compound; symmetry; theory; remark; result; expt.
CuPtTe₄ (100); P2/m; RPBE; relaxed again to a volume 10% larger than its try's; "energy of oxygen adsorption with the revised Perdew–Burke–Ernzerhof (RPBE) functional 1.434 eV; ΔE_ads(OOH) at the RPBE level 4.22 eV; energy of adsorption of O minus that of OOH using the Hammer–Hansen–Nørskov revised PBE (RPBE) functional -2.78 eV"; -
Hg₃SeTe₂; Imm2; r2SCAN+rVV10; -; "elongation of the Wulff polyhedron 1.21; flatness of the crystal's equilibrium form 1.04; percentage of total facet area from the dominant form in the equilibrium morphology 52 %; average surface energy of the equilibrium crystal shape 0.257 J m-2; formation energy at a particle size of 5 nm -0.110 eV per atom; equilibrium morphology sphericity 0.92"; -
LaOSbZn (102); P4/nmm; r²SCAN; -; ionization energy 3.46 eV; -
BiRh₂Y₅; I4/mcm; r2SCAN+rVV10; -; volume per atom 25.5 Å³ per atom; -
Sn₃Zr₅; P6₃/mcm; r²SCAN; -; heat of formation -0.63 eV per atom; formation enthalpy = -0.7379 eV/atom (direct synthesis calorimetry)
AlGe; P-1; r²SCAN; -; "G 44 GPa; Young's modulus (Y) 107 GPa"; -
rock-salt SbY; -; r²SCAN; -; volume per atom 29.9 Å³ per atom; volume = 29.28 Å³/atom (diffraction)
Gd₄K₂Na₂Nb₂O₁₃; C2/c; r²SCAN; -; heat of formation -3.09 eV per atom; -
NaSe₈Zr₄; R-3m; r²SCAN; -; heat of formation -1.59 eV per atom; -
Ge₂MgY₂ (310); P4/mbm; PBEsol; -; work function Φ 3.66 eV; -
SrWN3; C2/c; r²SCAN; -; calculated Eg 1.56 eV; -
Pd₂Pt₅Zn (114); I4/mmm; r²SCAN; -; non-dissociative H₂S adsorption energy with the r2SCAN functional -0.86 eV; -